First-principles data

We ran DFT (PBEsol) on ZrCuRbS3 in Cmcm, orthorhombic and found that its mean atomic volume is 21.9 Å^3/atom.
When BiTeCl in P63mc is calculated with PBE+D3, the theoretical smallest direct gap is 1.22 eV. Experiment gives BiTeCl (P63mc) a band gap of 0.77 eV (an absorption edge that doping may raise slightly, at 5 K, by infrared transmission, on thin flakes).